Simulation summary

Cu$_2$HgSnSe$_2$S$_2$ (space group C2), compare: mixture; GGA-PBEsol; band gap in PBEsol: 0.00 eV
ZrMoN (space group P4/nmm), compare: mixture; GGA-PBEsol; band gap in PBEsol: 0.00 eV
fluorite-type NiSi$_2$, compare: elements; GGA-PBEsol; band gap in PBEsol: 0.00 eV
Pa$_4$Al$_3$ (space group P6/mmm), compare: mixture; GGA-PBEsol; band gap in PBEsol: 0.00 eV
L21 ScNi$_2$Al, compare: mixture; GGA-PBEsol; band gap in PBEsol: 0.00 eV
Ti$_3$Co$_{20}$B$_6$ (space group Fm$\bar{3}$m), compare: mixture; GGA-PBEsol; band gap in PBEsol: 0.00 eV
Ca4Ag3Zn (space group Pmm2), compare: elements; GGA-PBEsol; band gap in PBEsol: 0.00 eV
rock-salt ScS (space group Fm-3m), compare: structure; GGA-PBEsol; band gap in PBEsol: 0.00 eV [observed: band gap 0 eV (metallic, no gap)]